HSE06 gives K2ZnSb(SH)S3 in P-1 a theoretical least direct gap of 3.79 eV and a theoretical band gap with spin-orbit coupling of 3.66 eV.
r²SCAN predicts that W5Ta3 (111) in Im-3m, #229 has a surface energy of 3.73 J/m2.
r²SCAN predicts that a neutral Ag vacancy in AgCd2GaS4 in P2 (Ag-rich) has a formation energy of 0.69 eV.
r²SCAN+rVV10 gives HfPbO4 in I41/a, #88 a volume of 11.9 Å³/atom.
r²SCAN gives Ir2ScBa3O9 in P63/mmc, #194 a formation energy of -2.38 eV/atom.
r²SCANh gives Bi3GaSi6O18 in P3 a magnetic moment of 0.00 μB/atom.
r²SCAN, against HSE06's band edges predicts that interstitial Ag in AlTaO4 in Pbcn has a defect's donor level, below the conduction-band bottom of 0.61 eV and a defect's deepest level, from the nearer band edge of 2.05 eV.
r²SCAN predicts that Mn2CeSi2 in I4/mmm, #139 has a formation energy of -0.61 eV/atom.
r²SCAN gives TiSc3N4 (201) in Cmmm, #65 an adsorption energy of whole H2 in r2SCAN of -0.11 eV.
HSE06 gives SnHgCu2TeS3 in Cm, #8 a theoretical band gap of 0.63 eV.
HSE06 gives zinc-blende CdS in F-43m, #216 a volume of 25.5 Å³/atom. In the lab, CdS (F-43m) shows a volume of 24.81 Å³/atom (diffraction).
HSE06 gives W2ZrO8 in P-3m1, #164 a theoretical band gap of 4.96 eV. In the lab, W2ZrO8 (P213) shows a band gap of 4.0 eV.
r²SCAN+rVV10 gives SrTl2O2 in R-3m, #166 a bulk modulus of 40 GPa.
r²SCAN+rVV10 gives MgTb32Po31 in Pm-3m, #221 (remark: 4f moments left out) a magnetic moment of 0.00 μB/atom.
HSE06 predicts that Ti20Pt3Ba24GeO72 in P3m1, #156 has a theoretical band gap with spin-orbit coupling of 3.36 eV.
r²SCANh predicts that WZnO4 in P2/c, #13 has a theoretical band gap of 4.20 eV.
r²SCAN+U predicts that VMnO4 (11-2) in C2/c, #15 (on: cation) has an adsorption energy of H2O on a metal or metalloid ion of -0.79 eV, an adsorption energy of NH3 on a metal or metalloid ion of -1.03 eV and an adsorption energy of H2O on a metal or metalloid ion less that of NH3 of 0.24 eV.
PBEsol gives TaZrSb in I4/mmm, #139 a bulk modulus of 145 GPa.
r²SCAN+rVV10 predicts that Au2CuSr3 in Pnma, #62 has a volume of 28.7 Å³/atom.
r²SCAN+rVV10 predicts that PrZnSbO in P4/nmm (remark: 4f levels left out) has a theoretical band gap of 0.36 eV.
the study of a defect (r²SCAN, against HSE06's band edges) predicts that N_O in La2O4 in C2/m, #12 has a defect's formation energy in mid-gap, under the growth that favours it of 3.38 eV and a defect's formation energy in mid-gap on its cheapest site, under the growth that favours it of 3.38 eV.
r²SCAN gives Ta5W5Mo2 in P4/mmm a formation energy of -0.13 eV/atom.
B3LYP gives cubic Mg2Ge a magnetic moment of 0.00 μB/atom.
r²SCAN gives Ta3GaSi in Cmmm an adsorption energy of H by r2SCAN of -1.21 eV and an adsorption energy of H less that of OH by r2SCAN of 0.84 eV.